Computed values

Q: What does GGA-PBEsol give for SnGeSi6 (R3m, #160)?
A: The lattice constant a is 7.919 Å, the lattice constant c is 9.674 Å, the density is 3.412 g/cm³ and the mean distance to the nearest neighbour is 2.402 Å.

Task: estimate the r²SCAN result for Pt4B3 (C2/c) (on the lattice of Ni4B3).
Answer: density of states within about 0.4 eV of the Fermi level 0.206 states/eV per atom

Task: estimate the GGA-PBEsol result for MgCdZn4O6 (P2/m, #10) (+0.8% isotropic strain within the (001) plane).
Answer: mean electron effective mass 0.18 m_e

Task: estimate the GGA-PBEsol result for InAl2Sb3 (P3m1, #156) (remark: doubtful: differences from other cells or methods may come from unequal k-meshes, smearings or other settings).
Answer: formation energy -0.09 eV/atom

Task: estimate the MACE-MPA-0 (machine-learned potential) result for BaSnZr2O6 (I-42m, #121) (remark: without LO-TO splitting).
Answer: highest zone-center phonon frequency 744 cm-1

Q: What does r2SCAN+D3(BJ) give for W2SeTe3 (Pm, #6)?
A: The shortest distance from Se to its first shell of neighbours is 2.524 Å and the longest distance from Se to its first shell of neighbours is 2.705 Å.

Q: What does SevenNet-l3i5 (machine-learned potential) give for NbSb2 (C2/m)?
A: The volume is 23.1 Å³/atom.
When it is measured, the volume is 22.35 Å³/atom (diffraction).

Q: What does GGA-PBEsol give for FeCoPt (P3m1, #156) (with the lattice vectors of FeCoNi)?
A: The calculated band gap is 0.00 eV.

Task: estimate the RPBE result for TiNbCl6 (Fm-3m, #225).
Answer: density of states within about 0.2 eV of the Fermi level 0.696 states/eV per atom, shear modulus (Hill average) 25.74 GPa, Young's modulus (Hill average) 65.78 GPa, elastic constant C11 113.1 GPa, elastic constant C12 17.32 GPa and elastic constant C44 16.54 GPa

Task: estimate the HSE result for RuTeSe (Pmn21).
Answer: calculated smallest direct gap 1.840 eV

Task: estimate the DFT-LDA result for germanium(II) sulfide (GeS) (Fm-3m, #225).
Answer: bulk modulus 76 GPa
As measured, GeS (alpha-SnS type, Pnma) has a bulk modulus of 40.7 GPa.

Task: estimate the DFT-LDA result for an atomically thin sheet of La2GeBr2 (biaxially strained in plane by +1.6%).
Answer: electron affinity 4.40 eV